{"formula": "rhombohedral AlY3N4", "sg": "#166", "xc": "DFT (PBE)", "remark": "without LO-TO splitting", "highest zone-center phonon [cm-1]": 603}
{"formula": "rock salt rubidium chloride", "case": "-3% (001) biaxial strain", "experiment": "RbCl (Fm-3m): highest zone-centre phonon 118 cm⁻¹ (film, far-infrared transmission)", "xc": "DFT (PBEsol)", "remark": "without LO-TO splitting", "highest zone-center phonon [cm-1]": 143}
{"formula": "rhombohedral BiMnO3 (bismuth manganese trioxide)", "sg": "#146", "experiment": "BiMnO3 (C2/c): highest zone-centre phonon 637 cm⁻¹ (at 300 K, by Raman spectroscopy, on a single crystal)", "xc": "PET-OMat-S (machine-learned potential)", "remark": "not the ground state; without LO-TO splitting", "highest zone-center phonon [cm-1]": 494}
{"formula": "B20 osmium monosilicide", "xc": "PET-OMat-S (machine-learned potential)", "remark": "without LO-TO splitting", "highest zone-center phonon [cm-1]": 468}
{"formula": "MgSnN2", "sg": "P3m1", "case": "on the lattice of MgGeN2", "xc": "PET-OMat-S (machine-learned potential)", "remark": "without LO-TO splitting", "highest zone-center phonon [cm-1]": 736}
{"formula": "zinc-blende CuCl", "sg": "F-43m", "case": "+0.75% biaxial strain in the (110) plane", "experiment": "unstrained CuCl (F-43m): highest zone-centre phonon 166 cm⁻¹ (4.2 K, inelastic neutron scattering)", "xc": "CHGNet 0.3.0+D3(BJ) (machine-learned potential)", "remark": "without LO-TO splitting", "highest zone-center phonon [cm-1]": 184}
{"formula": "zinc-blende GaAs", "sg": "F-43m", "case": "-1.5% biaxial strain in the (001) plane", "experiment": "unstrained GaAs (F-43m): highest zone-centre phonon 268.2 cm⁻¹ (far-infrared ellipsometry)", "xc": "bond-order (force field)", "remark": "without LO-TO splitting", "highest zone-center phonon [cm-1]": 312}
{"formula": "rhombohedral HfZnO3", "sg": "#161", "xc": "DFT (PBEsol)", "remark": "without LO-TO splitting", "highest zone-center phonon [cm-1]": 757}
{"formula": "AlNbO4", "sg": "Cmmm", "case": "+1% uniaxial strain along [001]", "xc": "DFT (PBE)", "remark": "without LO-TO splitting", "highest zone-center phonon [cm-1]": 805}
{"formula": "rock salt lead monosulfide", "case": "-1.5% axial strain in the [001] direction", "experiment": "unstrained PbS (Fm-3m): highest zone-centre phonon 65.04 cm⁻¹ (300 K, zone-centre TO phonon)", "xc": "PET-OMat-S (machine-learned potential)", "remark": "without LO-TO splitting", "highest zone-center phonon [cm-1]": 74}
{"formula": "LuGa3", "sg": "Pm-3m", "case": "+4.5% uniaxial strain along [111]", "xc": "PET-OMat-S (machine-learned potential)", "remark": "without LO-TO splitting", "highest zone-center phonon [cm-1]": 172}
{"formula": "WMoSe4", "case": "sheet, +1.5% uniaxial strain in its plane, at right angles to a shortest lattice vector, other dimensions held", "xc": "Stillinger-Weber (force field)", "remark": "without LO-TO splitting", "highest zone-center phonon [cm-1]": 391}
{"formula": "hexagonal PbMg2Si", "sg": "#194", "xc": "DFT (PBEsol)", "remark": "without LO-TO splitting", "highest zone-center phonon [cm-1]": 232}
{"formula": "LuYO3", "sg": "P3m1", "xc": "SevenNet-l3i5 (machine-learned potential)", "remark": "without LO-TO splitting", "highest zone-center phonon [cm-1]": 502}
{"formula": "trigonal AgAlTe2 (silver aluminum ditelluride)", "sg": "#164", "case": "+3% biaxial strain in (0001), no Poisson relaxation", "xc": "PET-OMat-S (machine-learned potential)", "remark": "without LO-TO splitting", "highest zone-center phonon [cm-1]": 248}
{"formula": "hexagonal MoZrS4", "sg": "#187", "case": "-2.4% (0001) biaxial strain", "xc": "PBE+D3(BJ)", "remark": "without LO-TO splitting", "highest zone-center phonon [cm-1]": 441}
{"formula": "CsCl-type LiAu", "sg": "Pm-3m", "xc": "DFT (PBEsol)", "remark": "without LO-TO splitting", "highest zone-center phonon [cm-1]": 354}
{"formula": "tetragonal ordered TiGa0.5Al0.5", "sg": "#123", "case": "+2.25% biaxial strain in (001), no Poisson relaxation", "xc": "MACE-MPA-0 (machine-learned potential)", "remark": "without LO-TO splitting", "highest zone-center phonon [cm-1]": 263}
{"formula": "hexagonal Hg9Ni2K", "sg": "#191", "xc": "MACE-MPA-0 (machine-learned potential)", "remark": "without LO-TO splitting", "highest zone-center phonon [cm-1]": 178}
{"formula": "cubic rubidium triiodoplumbate", "xc": "MACE-MPA-0+D3(BJ) (machine-learned potential)", "remark": "without LO-TO splitting", "highest zone-center phonon [cm-1]": 78}
{"formula": "CsTlFBr", "sg": "P4mm", "xc": "DFT (PBE)", "remark": "without LO-TO splitting", "highest zone-center phonon [cm-1]": 206}
{"formula": "monoclinic In2ScBN4", "sg": "#6", "xc": "PET-MAD-S 1.6 (machine-learned potential)", "remark": "without LO-TO splitting", "highest zone-center phonon [cm-1]": 1028}
{"formula": "trigonal ordered In0.5Ga0.5N", "sg": "#156", "case": "-1.5% axial strain in the [1-100] direction", "xc": "DFT (PBE)", "remark": "without LO-TO splitting", "highest zone-center phonon [cm-1]": 624}
{"formula": "B2 cobalt monoaluminide", "sg": "#221", "case": "+0.5% (001) biaxial strain", "xc": "CHGNet 0.3.0 (machine-learned potential)", "remark": "without LO-TO splitting", "highest zone-center phonon [cm-1]": 212}